{"compound": "cubic ZrO2", "space_group": "Fm-3m", "system": "at 5 GPa", "method": "HSE06@PBE", "theoretical minimum direct band gap [eV]": 5.686, "experiment": "ZrO2 (monoclinic, P21/c) at ambient pressure: smallest direct gap = 5.3 eV (electron energy loss spectroscopy)"}
{"compound": "AlF3", "space_group": "Pm-3m", "system": "-1.5% uniaxial strain along [001]", "method": "PW91", "theoretical minimum direct band gap [eV]": 8.604, "experiment": "unstrained AlF3 (R-3c): band gap = 11.0 eV (approximate value)"}
{"compound": "WMoO6", "space_group": "Pm", "system": "+3.6% biaxial strain in the (001) plane", "method": "r2SCAN+rVV10", "theoretical minimum direct band gap [eV]": 2.956}
{"compound": "NaCuH2O2", "space_group": "No. 5", "method": "HSE06", "theoretical minimum direct band gap [eV]": 4.361}
{"compound": "ordered Cd0.5Hg0.5S", "space_group": "No. 115", "system": "strained +4.5% in shear between [110] and [001]", "method": "PBEsol", "remark": "doubtful: the gap is so narrow that the bands may be crossed or inverted", "theoretical minimum direct band gap [eV]": 0.121}
{"compound": "ordered Ge0.5Si0.5O2", "space_group": "No. 65", "method": "PBE+D3", "theoretical minimum direct band gap [eV]": 2.531}
{"compound": "GeBi2Te4", "space_group": "No. 166", "system": "4.5 GPa", "method": "rev-vdW-DF2", "theoretical minimum direct band gap [eV]": 0.334, "experiment": "GeBi2Te4 (R-3m) at ambient pressure: band gap = 0.18 eV"}
{"compound": "tetragonal NaTaO3", "space_group": "P4/mbm", "method": "r2SCAN", "theoretical minimum direct band gap [eV]": 3.150, "experiment": "NaTaO3 (orthorhombic perovskite, Pnma): band gap = 4.0 eV"}